- MAX-phase V2GeC: vdW-DF3-opt2 net spin moment 0.00 μB per atom
- NiCO3 [R-3c]: RPBE (remark: in its own antiferromagnetic order) net spin moment 0.00 μB per atom
- CdI2-type MnI2: vdW-DF2 (remark: in its own antiferromagnetic order) net spin moment 0.00 μB per atom
- L12 Pd3Fe [Pm-3m]: OFR2 net spin moment 1.08 μB per atom [experimental value: saturation moment per atom 1 μB (Cu3Au type, approximate value)]
- SnVRh2 [I4/mmm]: rVV10 net spin moment 0.31 μB per atom
- monoclinic CuF2: r²SCAN+D3 (remark: in its own antiferromagnetic order) net spin moment 0.00 μB per atom
- fcc Sr: B3LYP net spin moment 0.00 μB per atom
- monoclinic NiNaO2: PBE (remark: in its own antiferromagnetic order) net spin moment 0.00 μB per atom
- Pb3Sc5 [P6_3/mcm]: HSE06+D3 net spin moment 0.00 μB per atom
- CdCeCsSe3 [Cmcm]: BEEF-vdW (remark: in its own antiferromagnetic order) net spin moment 0.00 μB per atom
- β-pyrochlore Os2CsO6: r²SCAN0 (remark: in its own antiferromagnetic order) net spin moment 0.00 μB per atom
- perovskite TiYO3 [Pnma]: r²SCAN net spin moment 0.20 μB per atom [experimental value: saturation moment per atom 0.16 μB (orthorhombic GdFeO3-type perovskite, single crystal, magnetometry)]